DFT results

[r2SCAN meta-GGA] HfWSi (space group Pnma, orthorhombic), Ge replacing Si (Ge_Si), 1 in 8: ΔE_sub = 0.54 eV
[DFT (PBEsol)] ordered HfPtSe2.5Te1.5 (space group Pm, monoclinic), neutral Pt-site vacancy (V_Pt) (next to 3 Se and 3 Te), 24-atom cell, from the pure elements (remark: doubtful: it includes the strain energy of another functional's geometry): E_f = 2.09 eV
[HSE06 hybrid DFT] Pt8PdCu2(001) (space group C2/m, monoclinic), 11.8 Å film (remark: doubtful: it includes the strain energy of another functional's geometry): γ_surf = 1.89 J/m2
[HSE06 hybrid DFT] Ti2Al2Hf2C5 (space group R-3m, rhombohedral), neutral Ti-site vacancy (V_Ti), 33-atom cell: DOS within ~0.4 eV of EF = 0.106 states/eV per atom
[MACE-MPA-0 (machine-learned potential)] SrNiAl2 (space group R-3m): compression modulus = 60 GPa
[r2SCAN meta-GGA] Ba3Sn2O7 (space group I4/mmm, tetragonal), Fe replacing Sn (Fe_Sn), 1 in 4: calculated largest energy gap near the Fermi level = 0.275 eV, calculated energy of the lowest unoccupied state relative to the highest occupied state = 0.021 eV
[r2SCAN meta-GGA] Ru3PtNi3Ge4 (space group P3m1, trigonal), neutral Ni-site vacancy (V_Ni) (site 3 of 3), 33-atom cell: DOS within ~0.4 eV of EF = 0.708 states/eV per atom
[PET-OMAD-S+D3(BJ) (machine-learned potential)] IrSiTe(001) (space group P21/c, monoclinic), 8.7 Å film: γ_surf = 1.75 J/m2
[DFT (PBEsol)] Zn8N4HF3 (space group C222, orthorhombic): electron effective mass = 0.32 m_e
[HSE06 hybrid DFT] LiAlPb2O6 (space group R3, rhombohedral), neutral Pb-site vacancy (V_Pb) (site 1 of 2), 40-atom cell, from the pure elements (remark: doubtful: it includes the strain energy of another functional's geometry): E_f = 8.68 eV
[DFT (PBEsol)] BeSnSb2, (110) film, about 11 Å thick (on the ordered crystal's own axes), with Bi for the outermost Sb: DOS within ~0.2 eV of EF = 0.093 states/eV per atom
[DFT (PBEsol)] Hf2ZrNi4Ge2Si2 (space group Imm2, orthorhombic): longitudinal wave velocity of the polycrystalline aggregate = 5.878 km s⁻¹, transverse sound velocity vt of the polycrystalline aggregate = 3.404 km s⁻¹, θD^el = 465.2 K
[DFT (PBEsol)] Cs2CuMnI5Cl (space group Fmm2): net magnetization = 0.40 Bohr magnetons per atom
[OFR2] Y8C4Bi (space group C2/m): DOS within ~0.4 eV of EF = 0.733 states/eV per atom
[r2SCAN meta-GGA] PdNi2Ge2 (space group P1, triclinic), Au replacing Pd (Au_Pd) (12-fold site), 1 in 6: ΔE_sub = 1.09 eV
[r2SCAN meta-GGA] Cs2Rh2NiS4 (space group Fmmm, orthorhombic) (remark: doubtful): E_form = -0.87 eV/atom
[r2SCAN meta-GGA] Ni5Cu2Ga (space group I4/mmm, tetragonal), neutral Ga-site vacancy (V_Ga), 32-atom cell: average outward breathing displacement of the defect's nearest neighbours = -0.055 Å, maximum host-atom displacement = 0.063 Å
[DFT (PBEsol)] Sr3Ca4Zn (space group P4/mmm, tetragonal), neutral antisite Ca on the Sr sublattice (Ca_Sr) (site 2 of 2), 32-atom cell, from the pure elements: E_f = -0.03 eV
[MACE-MPA-0 (machine-learned potential)] Na3H2I (space group Immm, orthorhombic) (remark: without LO-TO splitting): highest phonon wavenumber at q = 0 (without LO–TO splitting) = 785 cm^-1
[vdW-DF3-opt2] Ti3Nb2W2N7 (space group P3m1, trigonal), Hf replacing W (Hf_W) (site 2 of 2), 25% Hf: DOS within ~0.4 eV of EF = 0.446 states/eV per atom
[r2SCAN meta-GGA] CaCuP (space group P63/mmc, hexagonal): unit-cell edge length a = 4.014 Å, cell length c = 7.903 Å; vs measured: a = 4.06, c = 7.811 Å (powder XRD)
[DFT (PBEsol)] ordered FrLiZn0.5Hg0.5Se2 (space group C222, orthorhombic): mh* (harmonic average over directions) = 0.392 m_e, arithmetic mean of the Voigt and Reuss shear moduli = 17.18 GPa, VRH Young's modulus = 42.55 GPa, largest normal-mode wavenumber at the simulation cell's Brillouin-zone center = 344.6 cm^-1, E_mix (ref. FrLiHgSe2 and FrLiZnSe2, both I-4m2) = -5.926 meV/atom, Hill-averaged Poisson ratio = 0.238
[HSE06 hybrid DFT] Fe3Pd4Ni (space group I4/mmm, tetragonal): DOS within ~0.4 eV of EF = 0.341 states/eV per atom, near-EF spin polarization = -43.40 %, largest atomic spin magnetic moment = 3.649 μB
[DFT (PBEsol)] LaCoN3(100) (space group P-1, triclinic), 4.0 Å film: γ_surf = 0.59 J/m2
[HSE06 hybrid DFT] ThNF (space group R-3m, rhombohedral), Ta replacing Th (Ta_Th), 1 in 8: calculated largest energy gap near the Fermi level = 2.582 eV, calculated energy of the lowest unoccupied state relative to the highest occupied state = 0.949 eV, total spin moment ms of the cell = 1 μB, largest atomic spin magnetic moment = 0.036 μB; vs measured: undoped ThNF (R-3m): band gap = 3.0 eV (approximate experimental value)
[r2SCAN meta-GGA] Ni2CuSn4(0001) (space group R-3m, rhombohedral), 8.6 Å film: γ_surf = 0.89 J/m2
[HSEsol] hcp Ag (space group P63/mmc), Pb substituting for Ag, 1 in 36: DOS within ~0.4 eV of EF = 0.222 states/eV per atom
[PBEsol+DMFT] NaCoNi2O6 (space group C2/m, monoclinic): maximum PM-phase persistent d-shell moment = 0.044 μB, largest unscreened (instantaneous) d-shell local moment = 1.184 μB
[DD-r2SCANH] CsCOF3 (space group P21/c, monoclinic), neutral F-site vacancy (V_F) (2-fold site), 24-atom cell: calculated largest energy gap near the Fermi level = 7.293 eV, calculated energy of the lowest unoccupied state relative to the highest occupied state = 7.293 eV, total spin moment ms of the cell = 1 μB, largest atomic spin magnetic moment = 0.364 μB
[PET-OMat-S+D3(BJ) (machine-learned potential)] Na2ScSbSe2S2 (space group P2/m): volume = 22.2 Å^3/atom
[rev-vdW-DF2] ordered Zn0.5Cd0.5SnSCl2 (space group C2/m, monoclinic): E_form = -1.00 eV/atom
[r2SCAN meta-GGA] Sc3As2(010) (space group Pnma, orthorhombic), 7.7 Å film: DOS within ~0.2 eV of EF = 0.764 states/eV per atom